DFT results

[rigid-ion Morse (force field)] orthorhombic Zn2SnO4 (No. 55): cell volume per atom = 11.4 Å3/atom
[r2SCAN] delafossite CuInO2 (No. 166): cell volume per atom = 13.7 Å3/atom; vs measured: volume 13.60 Å³/atom (diffraction)